Simulation summary

Compound  Space group  System  Method  Remark  Result  measured
trigonal Ti₃Se₄Te₂  P3̄m1  -  rev-vdW-DF2  -  average DOS within approximately ±0.2 eV of the Fermi level 0.402 states/eV per atom  -
orthorhombic Al₄N₃P  Amm2  -  PET-OMat-S (machine-learned potential)  -  K0 140 GPa  -
tetragonal AgTa₂  I4/mcm  -  GGA-PBEsol  -  average DOS within approximately ±0.2 eV of the Fermi level 0.778 states/eV per atom  -
monoclinic Sn₂Cu₅Ag  Pm  -  GGA-PBEsol  -  length of lattice vector a 7.348 Å; length of lattice vector b 4.304 Å; c-axis length 7.479 Å; crystallographic density Dx 9.395 g/cm3; mean nearest-neighbour distance 2.617 Å; β angle of the conventional unit cell 97.76 degrees  -
orthorhombic Ga₃PAsSb  Imm2  -  PET-MAD-S 1.6 (machine-learned potential)  without LO-TO splitting  highest-frequency Γ mode without LO–TO splitting 335 cm⁻¹  -
SrRuO3  Cmcm  at 20 GPa  rSCAN  doubtful: the k-mesh, or the interpolation on it, may be too coarse  N(EF) 0.325 states/eV per atom  -
CoFe  R-3m  -  GGA-PBEsol  -  V/N 10.9 Å3/atom  CoFe (Pm-3m): volume 11.66 Å³/atom (diffraction)
α-HFeO₂  -  AFM, alternating (010) planes  WC  -  theoretical band gap 0.31 eV  -
orthorhombic Zr₂SrBaO₆  Amm2  -1.5% uniaxial deformation along [010]  LDA  -  CBM effective mass 0.49 m0  -
cubic Li₂S  Fm3̄m  in the Li₂Se lattice  PBE+D3(BJ)  -  elastic tensor component C44 26.99 GPa; isotropic Poisson ratio (VRH) 0.082; polycrystalline longitudinal sound velocity 6.407 km s⁻¹; transverse elastic wave velocity in the polycrystal 4.324 km s⁻¹; θD from elastic constants 549.3 K  -
monoclinic AlGa₂InP₄  Cm  -  GGA-PBEsol  -  V/N 21.4 Å3/atom  -
cubic Ru₂Gd  Fd3̄m  biaxial ε∥ = +2.4%, (001) plane  PET-OMat-S (machine-learned potential)  -  strain energy per atom 2.997 meV/atom; average in-plane stress (tensile positive) 1.240 GPa  -
SnZrS₄  -  sheet  r²SCAN  -  electron affinity 6.26 eV  -
GeSb2SeTe3  -  sheet, +3% biaxial strain in its plane  r²SCAN  doubtful  electron affinity 5.26 eV  -
monoclinic FePd  C2/m  in the NiFe lattice  GGA-PBE  -  theoretical band gap 0.00 eV  -
monoclinic Zn₄Cd₂PbSnTe₈  Pm  biaxial ε∥ = +2.4%, (010) plane  PBE+D3(BJ)  -  theoretical smallest valence-to-conduction band gap at the same k-point 1.413 eV  -
rhombohedral HfTiCN  R3m  -  LDA  -  average DOS within approximately ±0.2 eV of the Fermi level 0.314 states/eV per atom; mean Fermi speed 6.419 10⁵ m/s  -
Sn2Ge2SSe3  -  sheet  HSEsol  doubtful  electron affinity 3.17 eV  -
tetragonal LiPSe₂  P4/mmm  -  WC  -  V/N 18.2 Å3/atom  -
tetragonal ZrTiSr₂O₆  P4/mmm  -  GGA-PBE  -  crystallographic density Dx 5.077 g/cm3; mean nearest-neighbour distance 2.154 Å; length of lattice vector a 4.075 Å; c-axis length 8.081 Å; average Zr-site bond length (6 nearest neighbors) 2.064 Å  -
MgS  F-43m  +1.5% uniaxial strain along [111]  PBE+D3(BJ)  -  V/N 22.4 Å3/atom  unstrained MgS (Fm-3m): volume 17.61 Å³/atom (diffraction)
InGa2Sb3  Imm2  -  rev-vdW-DF2  -  enthalpy of formation -0.10 eV atom⁻¹  -
orthorhombic VW₂ZrSi₄  Pmm2  under an applied pressure of 4 GPa  r²SCAN  -  average DOS within approximately ±0.2 eV of the Fermi level 0.459 states/eV per atom  -
ScCrWO6  P321  -  PBE+U  -  enthalpy of formation -2.72 eV atom⁻¹  -